Calculations on the (0 0 1) facet of BaPtGe in P213 (t_film = 13.7 Å) with PBE yield a D(E) averaged from about 0.2 eV below to about 0.2 eV above EF of 0.444 states/eV per atom.
With r²SCAN, we obtain for rock-salt SnTe in Fm-3m a polycrystalline shear modulus in the Voigt-Reuss-Hill approximation of 30.73 GPa, a Young's modulus (Voigt–Reuss–Hill average) of 74.82 GPa, an elastic modulus C11 of 126.5 GPa, an elastic modulus C12 of 2.90 GPa, an elastic modulus C44 of 18.46 GPa and a Poisson's ratio (Hill) of 0.217. In experiments on it, the shear modulus is 19.7 GPa (ultrasonic pulse echo), the Young's modulus is 51.2 GPa (ultrasonic pulse echo), the C11 is 109.3 GPa (298 K), the C12 is 2.1 GPa (cubic, 293 K), the C44 is 11.72 GPa (298 K) and the Poisson's ratio is 0.267 (isotropic average of measured elastic constants).
Calculations on LaTiGe2 in Cmcm with PET-OMat-S (machine-learned potential) yield a formation energy of -0.7 eV atom⁻¹.
With LAK, we obtain for the point defect In_Hf (4-fold site) in Hf3N4 in I41/amd (site fraction 1/12) (remark: doubtful: the moment doesn't fit the electron count, so bands are partly filled on this k-mesh) a calculated widest band gap in the vicinity of the Fermi level of 1.858 eV and a calculated electronic gap between occupied and empty levels of 0.000 eV. In the lab, undoped Hf3N4 (cubic Th3P4 type, I-43d) shows a band gap of 1.8 eV (nearly direct; spectroscopy combined with theory, soft X-ray spectroscopy).
With PBEsol, we obtain for a neutral Al vacancy in ScAlN2 in P4/mmm (64-atom cell, from the pure elements) a formation energy E_f of 5.6 eV.
With PBEsol, we obtain for the (001) surface of rock-salt ZrC in Fm-3m (11.7 Å film) a ⟨dNN⟩ of 2.288 Å, a slab thickness d between the centres of the outermost atoms of 9.327 Å and a separation of the closest pair of atoms of 2.233 Å.
Calculations on In3P2As in Cm with PBE yield a mean atomic volume of 27 Å^3/atom.
Calculations on the (001) surface of KF in Fm-3m (10.8 Å film) with PBE+D3 yield a γ_surf of 0.3 J m⁻².
With r²SCAN, we obtain for the point defect V_Sn (q = 0) in ordered Sn0.2Si0.3Ge0.5 in Cm (30 atoms per supercell, pure elements as reference) (remark: doubtful) a formation energy E_f of 2.7 eV.
Calculations on an isolated sheet of CdCl2-type NiI2 in R-3m (4L) with PBE+D3(BJ) (remark: not the ground state) yield a cleavage energy of 0.3 J m⁻².
Calculations on the point defect V_Si (q = 0) (site 3 of 3) in ordered Ge0.7Si0.3 in Cm (30-atom host supercell) with PBEsol yield a mean radial shift ⟨Δr⟩ of the defect's first neighbours (negative if inward) of -0.364 Å and a largest displacement of a host atom of 0.666 Å.
With PBEsol0, we obtain for the point defect Br_S (site 4 of 4) in ordered W0.25Mo0.75S2 in P-6m2 (site fraction 1/24) (remark: doubtful) a calculated widest band gap in the vicinity of the Fermi level of 0.878 eV, a total spin moment per cell of 0.500 μ_B and a maximum spin magnetic moment on a single atom of 0.068 μ_B.